Computed values

NbI5 (space group P-1) was studied in LDA, where its volume per atom equals 34.7 Å3/atom. Experimentally, NbI5 (P-1) has a volume of 37.95 Å³/atom (diffraction).